DFT results

## tetragonal AgCuZnGeTe$_4$ (space group I$\bar{4}$)
r²SCAN results
formation enthalpy: -0.2 eV per atom

## orthorhombic Er$_5$Sc$_2$Pd$_2$Te$_2$ (space group Imm2)
r²SCAN results
formation enthalpy: -0.9 eV per atom

## orthorhombic KSn$_3$As$_3$ (space group Pnma)
r2SCAN+rVV10 results
equilibrium crystal shape (ECS) elongation: 1.17
Wulff shape flatness: 1.65
area fraction of the dominant facet family in the Wulff shape: 30 %
weighted surface energy of the Wulff shape: 0.514 J m⁻²
E$_{form}$ (5 nm NP): -0.196 eV per atom
sphericity of the equilibrium crystal shape: 0.89

## Bi₁₆Au₁₂CeLa₁₁ (space group P-4)
HSEsol results
computed E$_{gap}$: 1.0 eV

## Zn8In8Al7BO32 (space group Fmm2), (102) surface
r²SCAN results
surface energy σ: 1.3 J m⁻²

## Ru5Rh4 (space group I4/mmm)
r²SCAN results
formation enthalpy: 0.0 eV per atom

## orthorhombic La$_3$Pd$_2$Al$_9$ (space group Imm2), neutral V$_\text{Pd}$ defect, Pd-rich
r²SCAN results
energy of formation: 2.6 eV

## Ca48HfGe7O64 (space group Fm-3m)
r²SCAN results
total magnetic moment per atom: 0.0 μ_B/atom

## hexagonal Sr$_3$SbBO$_3$ (space group P6$_3$/mmc)
r²SCAN results
density: 4.35 g/cc
decomposition energy (negative if stable): -56 meV/atom
cohesion energy: 5.42 eV per atom

## V6IrGa (space group Pm-3), (110) surface
r²SCAN results
surface energy σ: 3.1 J m⁻²

## orthorhombic TiW$_2$Re(112) (space group Immm)
RPBE results
remark: on (112), with the saddle 1.27 eV below the gas
RPBE energy barrier for dissociative chemisorption of CO(g): 0.00 eV

## cubic Bi$_4$Si$_3$O$_{12}$ (space group I$\bar{4}$3d)
r2SCAN+rVV10 results
mean atomic volume: 14 Å³/atom
experiment: volume = 14.32 Å³/atom (diffraction)

## hexagonal Zr$_2$AlB$_6$ (space group P6/mmm), dilute Cu impurity
r²SCAN results
solution energy of Cu: 1.30 eV
ΔH$_{sol}$(Cu) at saturation: 1.93 eV
relaxation volume of the Cu solute: -3.5 Å^3
excess of the dissolution enthalpy at saturation over its element-referenced value: 0.63 eV

## Mg$_2$Ni$_3$Si Laves phase(01$\bar{1}$2)
r²SCAN results
remark: on (01−12), next to Ni
r2SCAN energy of H$_2$S fragments coadsorbed on neighboring sites: -3.12 eV

## orthorhombic Sn$_2$Te$_2$Se (space group Pnma)
HSEsol results
mean atomic volume: 29 Å³/atom

## tetragonal Sr$_4$CaO$_5$ (space group I4/m)
a hybrid's calculation of manganese's light (HSE06 ΔSCF on r2SCAN+U's structure, scaled to measurement) results
Mn²⁺ emission energy: 1.927 eV

## orthorhombic SrMg$_4$Ag(102) (space group Pmma)
r²SCAN results
surface energy σ: 0.7 J m⁻²

## TaNb4B6 (space group Cmmm)
r²SCAN results
total magnetic moment per atom: 0.0 μ_B/atom

## trigonal Mo$_2$Zn$_9$Ga$_3$ (space group P$\bar{3}$m1)
r2SCAN+rVV10 results
total magnetic moment per atom: 0.0 μ_B/atom

## orthorhombic PdS$_2$ (space group Pbca)
r²SCAN results
shear modulus: 24 GPa
elastic modulus: 59 GPa

## orthorhombic BaZnIn (space group Pnma)
r²SCAN results
formation enthalpy: -0.4 eV per atom

## HoTaO4 (space group C2/c)
HSE results
remark: 4f levels left out
computed E$_{gap}$: 5.8 eV

## tetragonal TiPd$_6$Bi (space group P4/mmm)
r2SCAN+rVV10 results
mean atomic volume: 16 Å³/atom

## Hg8Zn7CrO16 (space group R-3m)
r2SCANh results
mean atomic volume: 13 Å³/atom

## Hg3GeO2F6 (space group P-3m1), (10-11) surface, atoms: as cut
r2SCAN+rVV10 results
semilocal IP: 7.36 eV
depth of the conduction band minimum below the vacuum level in semilocal DFT: 5.10 eV

## WNi (space group P21/m), (010) surface, no spin
r²SCAN results
vacuum work function: 5.1 eV

## V10Ge3Si3 (space group Fmm2), (131) surface
r²SCAN results
surface energy σ: 2.1 J m⁻²

## orthorhombic Cu$_2$Au(131) (space group Cmcm)
r²SCAN results
r2SCAN molecular adsorption energy of H$_2$O: -0.37 eV

## hexagonal FeCo$_5$ (space group P$\bar{6}$2m)
r²SCAN results
mean atomic volume: 11 Å³/atom

## orthorhombic Dy$_3$ZrN$_4$ (space group Cmmm)
r2SCAN+rVV10 results
bulk modulus K: 203 GPa

## cubic Fe$_4$Al$_3$Si(101) (space group Im$\bar{3}$m), ISPIN = 1
r²SCAN results
surface energy σ: 2.5 J m⁻²

## monoclinic Ba$_2$DyBiO$_6$ (space group C2/m)
r²SCAN results
mean atomic volume: 16 Å³/atom
experiment: Ba2DyBiO6 (Fm-3m): volume = 15.81 Å³/atom (diffraction)